1. Zr5In2N3 [R-3m]: PET-OMat-S (machine-learned potential) volume 17 Å³ per atom
2. delta-titanium hydride [Fm-3m]: PBEsol volume 7 Å³ per atom; vs measured: volume 7.25 Å³/atom (diffraction)
3. antimony selenide [R-3m], P = 2 GPa: PBEsol volume 24 Å³ per atom; vs measured: Sb2Se3 (Pnma) at ambient pressure: volume 27.09 Å³/atom (diffraction)
4. FePt6Ni [P4/mmm]: MACE-MPA-0 (machine-learned potential) volume 15 Å³ per atom
5. CaRhAs [P213]: PET-OMAD-S (machine-learned potential) volume 21 Å³ per atom
6. YSc2InN [P4/mmm], +1.5% biaxial strain in the (100) plane: PBEsol volume 19 Å³ per atom
7. Ti3Zn [I4/mmm]: PET-OMAD-S (machine-learned potential) volume 16 Å³ per atom
8. Dy3Ag3Si2Ge [P-62m]: PBEsol volume 20 Å³ per atom
9. K2CdCl2Br2 [I4/mmm]: SCAN volume 31 Å³ per atom
10. ZrIrSn [P-62m]: PBEsol volume 19 Å³ per atom; vs measured: volume 18.88 Å³/atom (diffraction)
11. wurtzite mercury selenide: HSE03 volume 30 Å³ per atom; vs measured: HgSe (F-43m): volume 28.15 Å³/atom (diffraction)
12. Zn2Sc3AlO8 [R-3m]: SevenNet-l3i5+D3(BJ) (machine-learned potential) volume 11 Å³ per atom
13. PbSnS2 [Amm2]: rVV10 volume 26 Å³ per atom
14. PbCd2SeTe2 [P3m1], P = 0.5 GPa: PBEsol volume 35 Å³ per atom
15. Pb2ZrSnO6 [Pm]: r²SCAN volume 14 Å³ per atom
16. ScCuGe [P63/mmc]: PBEsol volume 16 Å³ per atom